formula  symmetry  system  method  remark  net spin moment [Bohr magnetons per atom]  experiment
FeCoPd4Ni5  Cm  +3% biaxial strain in the (001) plane, other dimensions held  GGA-PBEsol  -  0.86  -
Fe5Ga  P4/mmm  on the lattice of Fe5Si  MS1  -  1.94  -
tetragonal Fe₆InSb  P4/mmm, #123  -  LDA  -  1.57  -
tetragonal Co₃CuNi₄  P4/mmm, #123  -  r²SCAN  -  1.02  -
trigonal Br₆Ni₂Pb  P3̄1m, #162  -  HLE16  -  0.44  -
Cs2IrF6  Fm-3m  -  LDA  -  0.10  -
CuF2  Pa-3  -  r²SCAN  -  0.33  -
rhombohedral Co₂Cu₂Ti  R3̄m, #166  -  GGA-PBEsol  -  0.06  -
rhombohedral Co₄Ge₂Ni  R3̄m, #166  -  AM05  -  0.27  -
tetragonal BCo₂  I4/mcm, #140  FM state  LDA  -  0.52  BCo2 (I4/mcm): saturation moment per atom = 0.5222 μB (single crystal, easy-axis spontaneous magnetization from Arrott-Belov plots)
monoclinic FeGd₂MgO₆  C2/m, #12  at 6 GPa  HSE  -  1.60  -
tetragonal CoGeNi  I4mm, #107  -  LDA  -  0.00  -
TbCuAs2  P4/nmm  +1.5% biaxial strain in the (001) plane  r²SCAN  -  1.52  -
tetragonal FeIn₅Yb  P4/mmm, #123  -  PBEsol+SOC  not the ground state; 4f moments left out  0.21  -
cubic CoCuNiW  F4̄3m, #216  -  r²SCAN  doubtful  0.49  -
tetragonal BFe₂Ni  I4̄, #82  uniaxially strained by -0.5% along [001]  r²SCAN  -  1.38  -
hexagonal AgSnU  P6₃/mmc, #194  -  HSE  -  0.96  -
LaCeCu2Si2  P-6m2  -  PBEsol+SOC  -  0.12  -
trigonal Cu₂Ni₇  P3̄1m, #162  at 12 GPa  r²SCAN  -  0.47  -
trigonal Co₈MoNiTa₂  P3m1, #156  -  r²SCAN  -  1.16  -
tetragonal CoSe₂Zn  P4̄m2, #115  -  HSE12s  -  0.00  -
Co2Pt2PdNi  P4mm  +1.5% biaxial strain in the (001) plane, other dimensions held  GGA-PBEsol  -  0.93  -
monoclinic Cl₆GdIn  C2/c, #15  -  Hartree-Fock  -  0.88  -
trigonal Cl₆NaTi₂  P3̄1m, #162  -  r²SCAN  -  0.33  -
Ni₂O₄Si spinel  -  uniaxial [111] strain of -1.5%, laterally clamped  HSE  -  0.57  -
tetragonal FeO₄Sb  I4₁md, #109  -  r2SCAN+rVV10  -  0.00  -
NbMoCo3Al3  Pmm2  -  r²SCAN  -  0.58  -
trigonal Al₅CoNi₄  P3m1, #156  under biaxial strain of -2.4% in the (0001) plane  LDA  -  0.09  -
monoclinic CoMnNi₄  Pm, #6  keeping the CoPtNi₄ lattice  GGA-PBEsol  -  1.23  -
ScBi3Ru2O9  C2/m  -  SCAN+rVV10  -  0.15  -
tetragonal HfO₄V  P4̄2₁m, #113  -  GGA-PBEsol  -  0.17  -
trigonal Au₃Co₃In₅Pd  P3m1, #156  -  r²SCAN  -  0.40  -